First-principles data

With GW (G0W0@PBE), we obtain for HfSnO4 [P-4m2] a calculated smallest direct gap of 3.344 eV.
With vdW-DF, we obtain for ZnO [P4_2/mnm] a calculated smallest direct gap of 1.146 eV. In the lab, ZnO (wurtzite, P63mc) shows a band gap of 3.2 eV.
Calculations on ordered W0.75Mo0.25S2 [Imm2] (-1.6% isotropic strain within the (010) plane) with LDA yield a calculated smallest direct gap of 1.446 eV. Experiment gives W0.75Mo0.25S2 (alloy, P63/mmc) an optical gap of 1.9 eV (1 layer, reflectance contrast at room temperature).
Calculations on a two-dimensional crystal of GaSe (+1.5% in-plane biaxial strain) with PBE0@PBE yield a calculated smallest direct gap of 3.211 eV.
Calculations on K2CuLaCl6 [Fm-3m] with HSE06+D3(BJ) yield a calculated smallest direct gap of 4.238 eV.
Calculations on SnPtS2Se2 [C2/m] with revTPSS yield a calculated smallest direct gap of 1.081 eV.
With HSE06@PBE, we obtain for PbCdSn2S4 [C2/m] (-2.25% isotropic strain within the (100) plane) a calculated smallest direct gap of 0.906 eV.
Calculations on Cs2PbSnI6 [P4/m] with HSE06@PBE yield a calculated smallest direct gap of 1.249 eV. Measurements on Cs2PbSnI6 (alloy, Pnma) find a band gap of 1.35 eV (film, optical absorption onset).
With HSE06@PBE, we obtain for anatase HfO2 a calculated smallest direct gap of 6.483 eV. In the lab, HfO2 (phase not stated) shows a smallest direct gap of 5.9 eV.
Calculations on BP [P6_3mc] (keeping the BAs lattice) with GW (G0W0@LDA) yield a calculated smallest direct gap of 3.279 eV. In the lab, BP (F-43m) shows a smallest direct gap of 4.25 eV (film, photo- and electroreflectance).
Calculations on Ga5AsSb4 [Imm2] with r²SCAN+rVV10 (remark: doubtful: the gap is so narrow that the bands may be crossed or inverted) yield a calculated smallest direct gap of 0.020 eV. Experimentally, GaAs0.2Sb0.8 (alloy, F-43m) has a band gap of 0.68 eV (polycrystal, 300 K, optical).
Calculations on zinc-blende BeSe [F-43m] (uniaxial strain ε = -1.2% along [111]) with PBE+SOC yield a calculated smallest direct gap of 4.274 eV. Experimentally, unstrained BeSe (zincblende, F-43m) has a smallest direct gap of 5.5 eV (direct gap at zone centre).
Calculations on wurtzite ZnS (shear strain of +3.6% between the [11-20] and [1-100] directions) with PBEsol yield a calculated smallest direct gap of 1.843 eV. In the lab, unstrained ZnS (2H, P63mc) shows a band gap of 3.91 eV (2 K, gap at Gamma).
Calculations on K2Hg3Te4 [P-43m] (at p = 1 GPa) with HSE06@PBE yield a calculated smallest direct gap of 0.683 eV.
Calculations on SnCSi2O8 [C2] (-1.5% isotropic strain within the (001) plane) with PBEsol0 yield a calculated smallest direct gap of 5.423 eV.
With HSEsol, we obtain for ScY2Al3N6 [P3m1] a calculated smallest direct gap of 3.530 eV.